Simulation summary

Calculations on As4Te3S3 in #8 ((001) plane strained biaxially by -1.2%) with rev-vdW-DF2 yield a V/N of 25 Å3/atom. Calculations on InGaBi2 intermetallic in #115 with DFT (PBEsol) yield a V/N of 35 Å3/atom. With PET-OMat-S (machine-learned potential), we obtain for Al4Ga4Sb5As3 in #156 a bulk modulus of 51 GPa. With DFT (PBEsol), we obtain for cobalt titanium sulfide (Co3Ti2S2) in #166 (lattice parameters set to Co3Sn2S2 values) a DOS near E_F (about ±0.2 eV) of 0.863 states/eV per atom, a spin polarization P close to the Fermi level of 24.35 % and a largest on-site spin moment of 0.371 Bohr magnetons. With DFT (PBEsol), we obtain for TaNbN2 in P-3m1 (-0.75% biaxial strain in the (11-20) plane) a V/N of 11 Å3/atom. With DFT (r2SCAN), we obtain for Ta3Ti3WIr5 in Cmm2 a calculated bandgap energy of 0.0 eV. Calculations on iron cobalt silicide (FeCoSi) in #156 ((11-20) plane strained biaxially by +2%) with PET-OMat-S (machine-learned potential) yield a V/N of 11 Å3/atom. Calculations on yttrium tantalum sulfide (YTaS4) in #10 with r2SCAN+D3(BJ)+SOC yield an orientationally averaged effective hole mass (harmonic average) of 0.593 mₑ. Measurements on CdTe (sphalerite, F-43m) find a band gap of 1.5 eV (at Γ). With HSE06+D3(BJ), we obtain for CdTe in R-3m a calculated bandgap energy of 1.3 eV. With PET-OMat-S (machine-learned potential), we obtain for Na2SnCl4 in Cmmm (on the lattice of Na2SnBr4) a modulus of rigidity (Hill average) of 4.11 GPa, an E_Hill of 10.34 GPa, a ν_H of 0.259, a polycrystalline longitudinal sound velocity of 2.383 km s⁻¹, a v_t (polycrystal) of 1.360 km s⁻¹ and a Θ_D (elastic) of 140.6 K. Calculations on Mg2NiGaO6 in R3 (+1% biaxial strain in the (0001) plane) with MACE-MPA-0 (machine-learned potential) yield an E_strain of 1.575 meV atom⁻¹ and a mean biaxial stress (tension positive) of 2.511 GPa. With evGW@r2SCAN, we obtain for mercury lead fluoride (HgPbF6) in #148 a calculated bandgap energy of 4.7 eV. With DFT (r2SCAN), we obtain for manganese cobalt silicide (MnCoSi2) in #4 a DOS near E_F (about ±0.2 eV) of 0.648 states/eV per atom. Calculations on Ag5Pd3Al intermetallic in #44 ((010) plane strained biaxially by -1.2%) with CHGNet 0.3.0 (machine-learned potential) yield an E_strain of 1.841 meV atom⁻¹ and a mean biaxial stress (tension positive) of -1.430 GPa. With PET-MAD-S 1.6 (machine-learned potential), we obtain for InAlN2 in Pca21 a V/N of 13 Å3/atom. With DFT (r2SCAN), we obtain for vanadium tungsten nickel silicide (V3WNi3Si5) in #160 a calculated bandgap energy of 0.0 eV. Calculations on Cu2AgAsSe4 in #111 with hybrid DFT (HSE06) yield a DOS near E_F (about ±0.2 eV) of 0.424 states/eV per atom. When unstrained BaNb2O6 (P21/c) is measured, the volume is 13.86 Å³/atom (diffraction). With DFT (r2SCAN), we obtain for BaNb2O6 in Pmma (-0.8% biaxial strain in the (010) plane) a V/N of 14 Å3/atom. With HSE06+D3, we obtain for C3H3BrN2O3 in #11 ((001) plane strained biaxially by -1%) a longest center-to-vertex distance in the N coordination polyhedron of 1.378 Å and a lattice strain perpendicular to the (001) planes of 0.450 %. Calculations on Mg2CoAl in P63/mmc with SevenNet-l3i5 (machine-learned potential) yield a bulk modulus of 80 GPa. With DFT (PBEsol), we obtain for NbRh2 intermetallic in #194 an E_form of -0.2 eV atom⁻¹. With DFT (PBEsol), we obtain for CePd2In intermetallic in #225 (remark: doubtful: the cell is unstable against strain in DFT) an elastic tensor component C11 of 156.6 GPa, an elastic tensor component C12 of 94.02 GPa and an elastic tensor component C44 of -17.13 GPa. With hybrid DFT (HSE06), we obtain for HgGeTe in #31 a calculated bandgap energy of 0.0 eV. Calculations on Cu2AgIn4 in R-3m with hybrid DFT (HSE06) yield a bulk modulus of 62 GPa.